First-principles data

- W2S3Se, 2D sheet, biaxial in-plane strain ε = -1%: Stillinger-Weber (force field) elastic strain energy 2.809 meV atom⁻¹, mean in-plane 2D stress (positive = tensile) -1.596 N/m
- Na2ZnSe2 (space group Ibam), at the lattice parameters of Na2ZnS2: HSE06@PBE calculated E_g^dir 3.045 eV [experiment: unstrained Na2ZnSe2 (Ibam): band gap = 2.9 eV (powder, diffuse reflectance)]
- SnHfSi2O8 (space group Cmmm): HSEsol calculated E_g^dir 4.273 eV
- HfV2Si3 (space group Cmmm): LAK calculated VBM–CBM gap 0.00 eV
- ReSSe (space group P-6m2), at the lattice parameters of WSSe: DFT (PBEsol) density of states N(E) averaged over approximately E_F ± 0.2 eV 0.879 states/eV per atom, DOS spin polarization near E_F 6.74 %, max. atomic spin moment m_s 0.138 μ_B
- elemental sulfur (space group C2/m): DFT (PBEsol) (remark: doubtful) mean carrier speed at the Fermi energy 5.802 10⁵ m/s
- AlSr2VO6 (space group P4/mmm): PET-MAD-S 1.6 (machine-learned potential) volume 11.0 Å^3/atom
- rock-salt LiCl (space group Fm-3m): DFT (PBE) Hill shear modulus 21.97 GPa, polycrystalline Young's modulus (Hill) 53.51 GPa, elastic stiffness constant C11 54.84 GPa, elastic stiffness constant C12 19.94 GPa, elastic stiffness constant C44 25.64 GPa [experiment: shear modulus = 19.23 GPa (rock salt, 295 K, Hill average of measured single-crystal constants, ultrasonic pulse), Young's modulus = 47.97 GPa (NaCl structure, polycrystal, 298 K, Voigt-Reuss-Hill average of single-crystal constants, from single-crystal elastic constants), C11 = 48.99 GPa (NaCl type, single crystal, 299 K), C12 = 22.6 GPa (300 K), C44 = 24.6 GPa (NaCl structure, single crystal, 298 K, adiabatic, ultrasonic)]